Computed values

| Formula | Symmetry | Functional | Remark | Result | lab value |
|---|---|---|---|---|---|
| Zr4TiSiSb2 | I4/mcm | r2SCAN meta-GGA | the magnetic order is undecided | maximum magnetic moment on an individual atom 0.15 μ_B; magnetisation μ0M 0.00 T; Fermi-level spin polarization magnitude 0.00 %; energetic preference for ferromagnetism over the lowest-lying alternative ordering 0.0 meV per magnetic atom | - |
| GaV3N | Cmcm | r2SCAN meta-GGA | the magnetic order is undecided | maximum magnetic moment on an individual atom 0.51 μ_B; magnetisation μ0M 0.00 T; Fermi-level spin polarization magnitude 0.00 %; energetic preference for ferromagnetism over the lowest-lying alternative ordering -4 meV per magnetic atom | - |
| HfMn6Sn6 | P6/mmm | r2SCAN meta-GGA | - | maximum magnetic moment on an individual atom 3.59 μ_B; magnetisation μ0M 0.00 T; Fermi-level spin polarization magnitude 0.00 %; energetic preference for ferromagnetism over the lowest-lying alternative ordering -30 meV per magnetic atom | ordered moment = 2.18 μB (for Mn, at 2 K, by neutron diffraction) |
| Ti2MnF9 | P-3m1 | r2SCAN+U | the magnetic order is undecided | maximum magnetic moment on an individual atom 4.24 μ_B; magnetisation μ0M 0.38 T; Fermi-level spin polarization magnitude 100 %; energetic preference for ferromagnetism over the lowest-lying alternative ordering 1 meV per magnetic atom | - |
| Sr2MnO4 | I4/mmm | r2SCAN meta-GGA | - | maximum magnetic moment on an individual atom 2.42 μ_B; magnetisation μ0M 0.00 T; energetic preference for ferromagnetism over the lowest-lying alternative ordering -68 meV per magnetic atom | ordered moment = 2.42 μB (K2NiF4 type, for Mn, along c, neutron diffraction) |
| Zr2V3Ni | P63/mmc | r2SCAN meta-GGA | - | maximum magnetic moment on an individual atom 0.80 μ_B; magnetisation μ0M 0.00 T; Fermi-level spin polarization magnitude 0.00 %; energetic preference for ferromagnetism over the lowest-lying alternative ordering -12 meV per magnetic atom | - |
| 1T-NbTe2 | P-3m1 | r2SCAN+rVV10 | the magnetic order is undecided | maximum magnetic moment on an individual atom 0.21 μ_B; magnetisation μ0M 0.00 T; Fermi-level spin polarization magnitude 0.00 %; energetic preference for ferromagnetism over the lowest-lying alternative ordering -2 meV per magnetic atom | - |
| RuYCa2O6 | Pc | r2SCAN meta-GGA | - | maximum magnetic moment on an individual atom 1.60 μ_B; magnetisation μ0M 0.00 T; energetic preference for ferromagnetism over the lowest-lying alternative ordering -16 meV per magnetic atom | - |
| Ba3Mo2O8 | C2 | r2SCAN+U | - | maximum magnetic moment on an individual atom 0.42 μ_B; magnetisation μ0M 0.00 T; energetic preference for ferromagnetism over the lowest-lying alternative ordering -1 meV per magnetic atom | - |
| MnAlSn | P4/nmm | r2SCAN meta-GGA | - | maximum magnetic moment on an individual atom 3.32 μ_B; magnetisation μ0M 0.00 T; Fermi-level spin polarization magnitude 0.00 %; energetic preference for ferromagnetism over the lowest-lying alternative ordering -20 meV per magnetic atom | - |
| Sr2CuP2O8 | C2/m | r2SCAN+U | - | maximum magnetic moment on an individual atom 0.72 μ_B; magnetisation μ0M 0.00 T; energetic preference for ferromagnetism over the lowest-lying alternative ordering -10.9 meV per magnetic atom | - |
| IrLaO4 | P21/c | r2SCAN meta-GGA | the magnetic order is undecided | maximum magnetic moment on an individual atom 0.80 μ_B; magnetisation μ0M 0.00 T; Fermi-level spin polarization magnitude 0.00 %; energetic preference for ferromagnetism over the lowest-lying alternative ordering -1 meV per magnetic atom | - |
| OsLa6NaI12 | R-3 | HSE06 hybrid DFT | - | maximum magnetic moment on an individual atom 0.20 μ_B; magnetisation μ0M 0.00 T; energetic preference for ferromagnetism over the lowest-lying alternative ordering -2 meV per magnetic atom | - |
| NiGd2P2 | P63/mmc | r2SCAN meta-GGA | the magnetic order is undecided | maximum magnetic moment on an individual atom 7.02 μ_B; magnetisation μ0M 1.69 T; Fermi-level spin polarization magnitude 40 %; energetic preference for ferromagnetism over the lowest-lying alternative ordering 1 meV per magnetic atom | - |
| CaGd4O7 | C2/m | r2SCAN meta-GGA | the magnetic order is undecided | maximum magnetic moment on an individual atom 6.85 μ_B; magnetisation μ0M 0.45 T; energetic preference for ferromagnetism over the lowest-lying alternative ordering -4 meV per magnetic atom | - |
| Cu2SrO3 | Cmmm | r2SCAN+U | - | maximum magnetic moment on an individual atom 0.59 μ_B; magnetisation μ0M 0.00 T; energetic preference for ferromagnetism over the lowest-lying alternative ordering -167 meV per magnetic atom | - |